Task: estimate the EAM (force field) result for cubic AgAu₇ (Fm-3m, cubic).
Answer: Hill-averaged shear modulus G_H 29.87 GPa, E_Hill 84.43 GPa, single-crystal elastic constant C11 183.0 GPa, single-crystal elastic constant C12 151.3 GPa, single-crystal elastic constant C44 45.62 GPa and ν (Hill average) 0.413

Task: estimate the DFT (LDA) result for B2 PdMn (Pm-3m, cubic) (-1.5% equibiaxial strain in (110)).
Answer: magnetic moment 0.00 μB/atom

Task: estimate the PET-OMAD-S (machine-learned potential) result for orthorhombic SnGe (Imm2, orthorhombic).
Answer: volume 28.5 A^3/atom

Task: estimate the rev-vdW-DF2 result for BaSnO2 (P4mm) (on the lattice of PbSnO2).
Answer: electron effective mass m* 0.36 mₑ

Q: What does DFT (PBEsol) give for monoclinic Ru₂PtNiGe₄ (Pm, monoclinic) (uniaxial [100] strain of +2%, laterally clamped)?
A: The average nearest-neighbor distance ⟨d_NN⟩ is 2.445 Å, the shortest Pt nearest-neighbour distance is 2.484 Å and the maximum first-shell bond length around platinum is 3.206 Å.

Experimentally, GaInO3 (β-Ga2O3 type, C2/m) has a band gap of 3.3 eV (approximate).
Q: What does PBE+D3 give for monoclinic GaInO₃ (Cm, monoclinic)?
A: The computed min. direct gap is 1.128 eV.

Experiment gives CuScO2 (phase not stated) an optical gap of 3.3 eV.
Task: estimate the DFT (PBE) result for hexagonal delafossite copper scandium oxide.
Answer: computed energy band gap 2.37 eV

Task: estimate the hybrid DFT (HSE06) result for a nanosheet of TiSSe (using the SnSSe cell parameters).
Answer: computed min. direct gap 1.134 eV

Q: What does PBE+D3(BJ) give for ZrSnS2Se2 (P3m1)?
A: The length of lattice vector a is 3.719 Å, the unit cell dimension c is 11.80 Å, the theoretical density is 5.075 g/cm³, the average nearest-neighbor distance ⟨d_NN⟩ is 2.619 Å, the shortest Sn nearest-neighbour distance is 2.602 Å and the maximum first-shell bond length around tin is 2.692 Å.

Task: estimate the DFT (PBEsol) result for tetragonal Ba₂TiSnO₆ (P4/mmm, tetragonal) (-1.5% equibiaxial strain in (001)).
Answer: length of lattice vector a 4.006 Å, unit cell dimension c 8.181 Å, theoretical density 6.793 g/cm³, average nearest-neighbor distance ⟨d_NN⟩ 2.155 Å, shortest Sn nearest-neighbour distance 2.003 Å and maximum first-shell bond length around tin 2.125 Å

Task: estimate the PET-OMat-S (machine-learned potential) result for Zr5CN4 (R-3m) (remark: without LO-TO splitting).
Answer: top zone-centre optical mode 570 cm-1

Q: What does DFT (PBEsol) give for tetragonal Li₂SrTa₂Se₇ (I4/mmm, tetragonal)?
A: The volume is 22.4 A^3/atom.

Task: estimate the DFT (PBEsol) result for tetragonal PdPtNi₆ (P4/mmm, tetragonal).
Answer: volume 11.6 A^3/atom

Task: estimate the DFT (PBEsol) result for a sheet of CuF2 (remark: doubtful).
Answer: computed energy band gap 0.68 eV

Task: estimate the DFT (PBEsol) result for orthorhombic Fe₂Ru₃Ni₃ (Pmmm, orthorhombic) (+1.2% [010] uniaxial strain).
Answer: length of lattice vector a 3.539 Å, lattice parameter b 3.659 Å, unit cell dimension c 7.278 Å, theoretical density 10.41 g/cm³, average nearest-neighbor distance ⟨d_NN⟩ 2.529 Å and shortest Ni nearest-neighbour distance 2.523 Å

Task: estimate the PBE+D3(BJ) result for monoclinic Hf₃ZrS₆Se₂ (Pm, monoclinic) (+1.5% equibiaxial strain in (001)).
Answer: volume 22.9 A^3/atom

Task: estimate the PET-MAD-S 1.6+D3(BJ) (machine-learned potential) result for In8Te2Se3S3 (P3m1).
Answer: bulk modulus K 29 GPa

Task: estimate the mBJ result for rhombohedral InAlO₃ (R-3, rhombohedral).
Answer: computed energy band gap 4.44 eV

Task: estimate the DFT (PBE) result for AgCuGa (R3m).
Answer: volume 15.6 A^3/atom

Q: What does DFT (r2SCAN) give for orthorhombic Ag₃Cu₂NiSn₂ (Amm2, orthorhombic) (remark: doubtful: it includes the strain energy of another functional's geometry)?
A: The enthalpy of formation is 0.10 eV per atom.

In the lab, ScFeO3 (R3c) shows an ordered moment of 3.71 μB (for Fe, 5 K, neutron powder diffraction).
Q: What does WC give for ScFeO3 (R-3)?
A: The maximum site-projected spin moment is 3.862 Bohr magnetons.

Task: estimate the HSE06@PBE result for orthorhombic SnGeSi₂O₈ (Immm, orthorhombic).
Answer: computed energy band gap 4.41 eV

When Li7SbO6 (R3) is measured, the volume is 9.05 Å³/atom (diffraction).
Q: What does PET-OMAD-S+D3(BJ) (machine-learned potential) give for rhombohedral Li₇SbO₆ (R3, rhombohedral)?
A: The volume is 8.9 A^3/atom.

Q: What does DFT (PBEsol) give for trigonal GeSiCSn (P3m1, trigonal)?
A: The volume is 18.3 A^3/atom.

Q: What does DFT (r2SCAN) give for orthorhombic NbTi₂VSi₄ (Pmmm, orthorhombic)?
A: The computed energy band gap is 0.00 eV.

Task: estimate the PET-OMat-S (machine-learned potential) result for rhombohedral CdSnTe₃ (R3m, rhombohedral) (uniaxial [1-100] strain of +4.5%, laterally clamped).
Answer: strain energy per atom 6.677 meV per atom and uniaxial stress (tension positive) 1.110 GPa

Task: estimate the LAK result for orthorhombic TaNbW₂Al₁₂ (Pmmm, orthorhombic).
Answer: density of states within about 0.4 eV of the Fermi energy 0.357 states/eV per atom

Q: What does GW (G0W0@PBE) give for CdMg2ZnS3Se (Cm) (+2.4% biaxial strain in the (001) plane)?
A: The computed min. direct gap is 3.061 eV.

Task: estimate the DFT (PBE) result for monoclinic TiTaMo₄ (P2/m, monoclinic) (+1.5% equibiaxial strain in (001)).
Answer: volume 16.4 A^3/atom

Task: estimate the GFN1-xTB (tight binding) result for monoclinic NbWMo₂S₈ (Cm, monoclinic) (+2.4% [010] uniaxial strain) (remark: doubtful: the average over energy may be far from the value at the Fermi level itself, and can even change the other way).
Answer: density of states within about 0.4 eV of the Fermi energy 0.363 states/eV per atom

Q: What does PBE+D4 give for trigonal NaLi₂H₃ (P-3m1, trigonal) (+1% [11-20] uniaxial strain)?
A: The mean electronic dielectric constant ε_∞ is 3.708.

Q: What does PW91 give for tetragonal ErNbS₄ (I-4m2, tetragonal)?
A: The density of states within about 0.2 eV of the Fermi energy is 0.144 states/eV per atom.